| Crystal | Space group | System | Functional | Remark | Result | experiment |
|---|---|---|---|---|---|---|
| SrPt2 | Fd-3m | - | PW91 | - | density of electronic states g(E) within roughly 0.4 eV on either side of the Fermi level 0.565 states/eV per atom | - |
| LaIrP (110) surface | I4_1md, no. 109 | 5.8 Å thick film | PET-OMAD-S (machine-learned potential) | - | E_surf 1.15 J/m^2 | - |
| 4H-tin disulfide | P6_3mc, no. 186 | - | HSE06@PBE | - | calculated band gap E_g 1.89 eV | band gap 2.22 eV (4-layer polytype, optical absorption) |
| erlichmanite (osmium disulfide) | - | (001) face, 8.5 Å thick film | GGA-PBE | - | IP 4.85 eV | - |
| rock-salt HfC | Fm-3m | (001) surface, 4.7 Å film | GGA-PBE | - | average distance from each atom to its closest neighbor 2.208 Å; geometric slab thickness excluding atomic radii 2.236 Å; smallest interatomic separation 2.208 Å | - |
| 1T-tin diselenide | - | 2D slab, N = 2 layers | PBE+D3 | - | E_vac − E_CBM 5.28 eV | SnSe2 (P-3m1): electron affinity 5.18 eV (n-type) |
| InSn3 | Fm-3m, no. 225 | - | GGA-PBE | doubtful: the k-mesh, or the interpolation on it, may be too coarse | average volume per atom 27.8 Å^3/atom | - |
| GeSi3C3Sn | Pm, no. 6 | - | PET-OMAD-S (machine-learned potential) | doubtful: it relaxed to a cell whose proportions differ from the given one's by over 8% | formation energy per atom 0.25 eV/atom | - |